Q: What does GGA-PBEsol give for TiO2 (titanium dioxide) in P6_422 (-3% biaxial strain in (0001), no Poisson relaxation)?
A: The mean nearest-neighbour (NN) spacing is 1.786 Å, the shortest center-to-vertex distance in the O coordination polyhedron is 1.786 Å and the distance from oxygen to the furthest atom in its first coordination sphere is 1.786 Å.

Task: estimate the MACE-MPA-0 (machine-learned potential) result for Sc2In2GaN5 in R3m.
Answer: Hill-averaged shear modulus GH 94.16 GPa, isotropic Young's modulus in the Voigt–Reuss–Hill (VRH) scheme 239.4 GPa, elastic constant C11 323.9 GPa, elastic constant C12 123.8 GPa, elastic constant C13 84.65 GPa and elastic constant C33 336.8 GPa

Task: estimate the GGA-PBEsol result for SnWO5 in Pmn21 (-3.6% uniaxial strain along [001], other dimensions held).
Answer: mean nearest-neighbour (NN) spacing 1.871 Å, shortest center-to-vertex distance in the O coordination polyhedron 1.773 Å and distance from oxygen to the furthest atom in its first coordination sphere 2.032 Å

Q: What does GGA-PBEsol give for LaGeAlTiO6 in F-43m?
A: The ρ is 5.792 g/cm^3, the mean nearest-neighbour (NN) spacing is 2.040 Å, the lattice parameter a is 7.597 Å and the avg. NN distance at the Ge site (12 neighbors) is 2.686 Å.

Task: estimate the PET-OMat-S (machine-learned potential) result for HfTi2Si3 in Cmmm (4 GPa).
Answer: volume per atom 15.3 A^3/atom

Task: estimate the MACE-MPA-0 (machine-learned potential) result for Ba2AlTaO6 (barium aluminum tantalate) in P4/mmm.
Answer: B0 148 GPa

Q: What does revPBE give for SnSiC2 in P6_3mc (shear strain of +1.5% between the [1-100] and [0001] directions) (remark: doubtful)?
A: The electron effective mass m* is 0.31 m_e.

Task: estimate the GGA-PBEsol result for Tl3AsSe2S in Cm (+2.25% biaxial strain in the (001) plane).
Answer: strain energy per atom 2.021 meV per atom and mean biaxial stress (tension positive) 0.497 GPa

Task: estimate the GGA-PBE result for AgZn2InSe4 in Cm.
Answer: formation enthalpy -0.53 eV/atom

Task: estimate the HSE03 result for Fe3PdN in Pm-3m.
Answer: net magnetization 1.80 μB per atom

In the lab, LaTiO3 (Pm-3m) shows a volume of 12.05 Å³/atom (diffraction).
Q: What does PET-MAD-S 1.6 (machine-learned potential) give for cubic LaTiO3 in Pm-3m?
A: The volume per atom is 12.1 A^3/atom.

Task: estimate the HSE result for InScO3 in P3m1.
Answer: theoretical minimum direct band gap 2.449 eV

Q: What does GGA-PBE give for AlB2-type yttrium diboride?
A: The lowest zone-center optical phonon frequency (negative if imaginary) is 347.0 cm⁻¹.

Q: What does PET-OMat-S (machine-learned potential) give for Li3Zn in Fm-3m (remark: without LO-TO splitting)?
A: The top zone-centre optical mode is 371 cm⁻¹.

Task: estimate the SevenNet-l3i5 (machine-learned potential) result for CdZrCSe in P3m1 (-1% uniaxial strain along [0001]).
Answer: lowest zone-center optical phonon frequency (negative if imaginary) 69.21 cm⁻¹

Q: What does r²SCAN give for AlSiGeTaO8 in I-4m2 (+0.5% (001) biaxial strain)?
A: The electron effective mass m* is 1.11 m_e.

Task: estimate the GGA-PBEsol result for B6O (boron suboxide) in R-3m ([1-100] axis strained uniaxially by +1.6%).
Answer: lowest zone-center optical phonon frequency (negative if imaginary) 369.7 cm⁻¹, average ε∞ 5.836 and directionally averaged long-wavelength refractive index 2.416

Task: estimate the GGA-PBE result for Sc2CrFeO6 in R3.
Answer: volume per atom 10.9 A^3/atom

Task: estimate the GGA-PBE result for InGaAl2O6 in Cm (+1% [100] uniaxial strain, lateral dimensions fixed).
Answer: mean nearest-neighbour (NN) spacing 1.854 Å, shortest center-to-vertex distance in the O coordination polyhedron 1.750 Å and distance from oxygen to the furthest atom in its first coordination sphere 1.990 Å

Q: What does MACE-MPA-0 (machine-learned potential) give for MnPtNiGe in F-43m?
A: The volume per atom is 14.0 A^3/atom.

Task: estimate the r²SCAN result for InBN2 in R3m (4 GPa).
Answer: volume per atom 10.4 A^3/atom

Experiment gives Ni2MnIn (Fm-3m) an ordered moment of 3.7 μB (for Mn, 15 K, XMCD).
Q: What does GGA-PBE give for Ni2MnIn in Fm-3m?
A: The DOS near EF (about ±0.2 eV) is 0.690 states/eV per atom, the mean magnitude of the group velocity on the Fermi surface is 4.574 10⁵ m/s, the spin polarisation near the Fermi level is -34.80 %, the highest spin magnetic moment among all atomic sites is 3.582 μ_B, the intraband plasma frequency ωp (isotropic average) is 6.080 eV and the mean ρ0 × λ over crystal directions is 7.863 10⁻¹⁶ Ω m².

Task: estimate the LDA result for LiPSe2 in Cm.
Answer: ρ 4.363 g/cm^3, mean nearest-neighbour (NN) spacing 2.349 Å, lattice parameter a 5.262 Å, b-axis lattice constant 5.185 Å, c 5.475 Å and β (conventional cell) 93.50 °

Measurements on unstrained SiC (R3m) find a volume of 10.33 Å³/atom (diffraction).
Task: estimate the GFN1-xTB (tight binding) result for 4H-silicon carbide ([0001] axis strained uniaxially by -1%).
Answer: volume per atom 11.2 A^3/atom

Experiment gives unstrained GaSe (P63/mmc) a volume of 24.24 Å³/atom (diffraction).
Task: estimate the r²SCAN result for GaSe in I4/mcm (+1.2% uniaxial strain along [110]).
Answer: volume per atom 23.9 A^3/atom

Task: estimate the Stillinger-Weber (force field) result for Cd4SSe2Te in Pm (+1% (001) biaxial strain).
Answer: volume per atom 28.8 A^3/atom

Experiment gives SnO2 (P42/mnm) a volume of 11.91 Å³/atom (diffraction).
Task: estimate the rigid-ion Morse (force field) result for fluorite-type SnO2 in Fm-3m.
Answer: volume per atom 10.9 A^3/atom

Q: What does PET-OMAD-S (machine-learned potential) give for TaNb2P3 in C2?
A: The B0 is 185 GPa.

Q: What does mBJ give for BaSrZrSnO6 in P4/mmm?
A: The theoretical band gap is 3.46 eV.

Task: estimate the PET-OMat-S (machine-learned potential) result for ThCo3 in R-3m (+0.5% (0001) biaxial strain).
Answer: strain energy per atom 0.551 meV per atom and mean biaxial stress (tension positive) 1.182 GPa

Experiment gives unstrained CdCr2Se4 (Fd-3m) a band gap of 1.16 eV (20 K).
Q: What does GGA-PBE give for spinel cadmium chromium selenide ([111] axis strained uniaxially by +2%)?
A: The theoretical band gap is 0.34 eV.

Task: estimate the PBE0 result for K2RbBiI6 in Fm-3m.
Answer: theoretical band gap 4.27 eV